Task: estimate the WC result for Mo2CSi (No. 25).
Answer: average volume per atom 12.7 A^3/atom

Task: estimate the r²SCAN result for Al6PAs2Sb3 (No. 156) (-1.5% (0001) biaxial strain).
Answer: out-of-plane strain ε⊥ for the (0001) orientation 0.667 %

Task: estimate the PBEsol result for CaNi4O8 (No. 166) (+0.5% (0001) biaxial strain).
Answer: density of states N(E) averaged over approximately EF ± 0.4 eV 0.604 states/eV per atom, degree of spin polarisation around EF 31.02 %, maximum spin magnetic moment on a single atom 1.263 μB, strain energy per atom 0.460 meV atom⁻¹ and average in-plane stress (σxx + σyy)/2 (tensile > 0) 1.437 GPa

Q: What does r²SCAN give for aluminium niobate (No. 119)?
A: The computed band gap is 2.14 eV.

Q: What does PET-MAD-S 1.6 (machine-learned potential) give for Rb3AuI2 (No. 71) (remark: without LO-TO splitting)?
A: The highest optical phonon frequency at Γ is 89 1/cm.

Task: estimate the r²SCAN result for RbCsS (No. 216).
Answer: hole effective mass (harmonic mean over directions) 2.454 m_0, polycrystalline shear modulus in the Voigt-Reuss-Hill approximation 6.02 GPa, Hill-averaged Young's modulus 16.08 GPa, elastic constant C11 27.63 GPa and elastic constant C12 10.54 GPa

Q: What does PBEsol give for Ba2InAlO5 (No. 74)?
A: The lowest zone-center optical phonon frequency (negative if imaginary) is 72.35 1/cm.

Task: estimate the SCAN+rVV10 result for In2Ge2ScGaTe6 (C2) (remark: doubtful: it includes the strain energy of another functional's geometry).
Answer: formation enthalpy -0.37 eV atom⁻¹

Task: estimate the LDA result for α-quartz germanium oxide (+3% (0001) biaxial strain) (remark: without LO-TO splitting).
Answer: highest optical phonon frequency at Γ 927 1/cm
In experiments on unstrained GeO2 (P3121), the highest zone-centre phonon is 960 cm⁻¹ (Raman).

Task: estimate the DSH result for RbK2Ag3Sb2 (No. 166).
Answer: computed band gap 2.01 eV

Q: What does PBEsol give for Ta3W4Ti (No. 25)?
A: The density of states N(E) averaged over approximately EF ± 0.2 eV is 0.969 states/eV per atom, the polycrystalline shear modulus in the Voigt-Reuss-Hill approximation is 67.37 GPa, the Hill-averaged Young's modulus is 185.0 GPa, the Poisson's ratio (Voigt–Reuss–Hill average) is 0.373, the longitudinal sound velocity vl (polycrystalline) is 4.491 km/s and the speed of sound (shear waves, polycrystal) is 2.020 km/s.

Task: estimate the HSE06 result for Li6AsP (P-6m2).
Answer: computed direct gap Eg,dir 2.791 eV